Simulation summary

Calculations on orthorhombic Rh$_5$Sc$_6$ (Immm) with r²SCAN yield an enthalpy of formation of -0.95 eV/atom. Calculations on hexagonal Ti$_5$Si$_3$C (P6$_3$/mcm) with r²SCAN yield an enthalpy of formation of -0.87 eV/atom. Calculations on monoclinic AgC$_6$O$_2$N$_2$H$_5$S (P2$_1$/c) with r²SCAN+D4 yield an enthalpy of formation of -0.17 eV/atom. With r²SCAN, we obtain for hexagonal AlZr$_6$Te$_2$ (P$\bar{6}$2m) an enthalpy of formation of -0.63 eV/atom. With r²SCAN+U, we obtain for monoclinic MoTaCa$_2$O$_6$ (P2$_1$/m) an enthalpy of formation of -3.08 eV/atom. With r²SCAN+rVV10, we obtain for orthorhombic Ga$_2$MgSiN$_4$ (Pmn2$_1$) an enthalpy of formation of -1.05 eV/atom. With r²SCAN+rVV10, we obtain for orthorhombic CaCsBr$_3$ (Pnma) an enthalpy of formation of -2.25 eV/atom. With r²SCAN+rVV10, we obtain for chalcopyrite InCuS$_2$ an enthalpy of formation of -0.64 eV/atom. As measured, it has a formation enthalpy of -221.7 kJ/mol. Calculations on tetragonal InCu$_3$Te$_4$ (I$\bar{4}$2m) with r²SCAN yield an enthalpy of formation of -0.22 eV/atom. With r²SCAN+rVV10, we obtain for orthorhombic Sn$_3$FeMn$_2$ (Cmmm) an enthalpy of formation of -0.05 eV/atom. With r²SCAN, we obtain for YNi3Sn2 (P-62m) an enthalpy of formation of -0.44 eV/atom. Calculations on monoclinic Nb$_2$Te$_2$S (P2$_1$/m) with r²SCAN+rVV10 yield an enthalpy of formation of -0.73 eV/atom. With r²SCAN, we obtain for monoclinic Pd$_{11}$IrLa$_{28}$ (Cm) an enthalpy of formation of -0.55 eV/atom. With BEEF-vdW, we obtain for orthorhombic SnPd$_3$La$_4$ (Pmm2) an enthalpy of formation of -0.78 eV/atom. Calculations on monoclinic La$_2$C$_2$Cl (C2/c) with r²SCAN+rVV10 yield an enthalpy of formation of -1.19 eV/atom. With DFT-LDA, we obtain for orthorhombic Ta$_2$Ge (Pnma) an enthalpy of formation of -0.38 eV/atom. With r²SCAN, we obtain for HfZr7 (Immm) an enthalpy of formation of 0.03 eV/atom. With GGA-PBEsol, we obtain for V2InN (P63/mmc) an enthalpy of formation of -0.73 eV/atom. With r²SCAN, we obtain for D022 Pt$_3$V an enthalpy of formation of -0.52 eV/atom. Experimentally, it has a formation enthalpy of -110 kJ/mol (direct synthesis calorimetry at 1473 K). Calculations on orthorhombic CoFe$_2$Ge (Pmmn) with r²SCAN yield an enthalpy of formation of -0.03 eV/atom. With r²SCAN+rVV10, we obtain for Zn2InGaO5 (P63/mmc) an enthalpy of formation of -1.87 eV/atom. With r²SCAN, we obtain for monoclinic YCs$_3$Te$_3$ (C2/m) an enthalpy of formation of -1.46 eV/atom. With r²SCAN+rVV10, we obtain for trigonal Ge$_3$Te$_2$S (P3m1) an enthalpy of formation of -0.07 eV/atom. With r²SCAN+rVV10, we obtain for gamma-Ca$_2$SiO$_4$ (Pnma) an enthalpy of formation of -3.37 eV/atom. Experiment gives it a formation enthalpy of -539 kcal/mol, or -3.339 eV/atom (γ, single crystal, 298 K). Calculations on monoclinic Sn$_2$CuPtLa (P2$_1$/m) with r²SCAN yield an enthalpy of formation of -0.77 eV/atom. With r²SCAN, we obtain for cubic Ga$_2$Ru$_3$La$_5$ (I2$_1$3) an enthalpy of formation of -0.53 eV/atom. Calculations on Cu16InAl15Se24S8 (P1) with HSEsol yield an enthalpy of formation of -0.84 eV/atom. With r²SCAN+rVV10, we obtain for tetragonal InAuMg$_2$Te$_4$ (I$\bar{4}$2m) an enthalpy of formation of -0.62 eV/atom. Calculations on Sc6As2S (C2/m) with r²SCAN yield an enthalpy of formation of -1.21 eV/atom. Calculations on triclinic TaTi$_9$Ca$_9$NaSi$_{10}$O$_{50}$ (P1) with r²SCAN+U yield an enthalpy of formation of -3.34 eV/atom. Calculations on triclinic Al$_7$MnBe$_8$Si$_8$N$_{24}$ (P1) with r²SCAN yield an enthalpy of formation of -1.37 eV/atom. Calculations on orthorhombic Rh$_3$FeO$_8$ (Immm) with r²SCAN yield an enthalpy of formation of -1.05 eV/atom.